First-principles data

crystal & symmetry & system & observed & functional & result \\
\hline
Fe₂Ni & Cmme & - & - & r²SCAN & formation energy -0.01 eV/atom \\
Ti₅NbN₆ & P3̄m1 & - & - & rev-vdW-DF2 & mean density of states in a window of roughly ±0.4 eV centred on EF 0.444 states/eV per atom \\
SnSi₇ & P4̄3m & in the GeSi₇ lattice & - & PBE & nearest-neighbor distance averaged over all atoms 2.364 Å; average Sn-site bond length (4 nearest neighbors) 2.500 Å \\
AlGaSe₂Te & R3m & - & - & PBE+D3(BJ) & volume 22.8 A^3/atom \\
HfWO₅ & C2/m & Cm ordering, 71% unlike pairs & - & PET-OMat-S (machine-learned potential) & E − E(Pm ordering) -42.83 meV per atom \\
cubic Laves phase LuAl₂ & Fd3̄m & - & density 6.552 g/cm³ (X-ray density), a = 7.744 Å (powder XRD) & PBE & mass per unit volume 6.512 g/cm^3; nearest-neighbor distance averaged over all atoms 2.901 Å; a 7.758 Å; average Lu-site bond length (16 nearest neighbors) 3.252 Å \\
WMo₇Ir₅Pt₃ & Pm & +2% uniaxial deformation along [001] & - & PBEsol & volume 14.8 A^3/atom \\
LaNi₂Ge₂ & I4/mmm & - & a = 4.186, c = 9.904 Å (ThCr2Si2-type body-centred tetragonal, 300 K, powder XRD) & PBEsol & mass per unit volume 7.900 g/cm^3; nearest-neighbor distance averaged over all atoms 2.533 Å; a 4.157 Å; cell length c 9.769 Å; average La-site bond length (16 nearest neighbors) 3.213 Å \\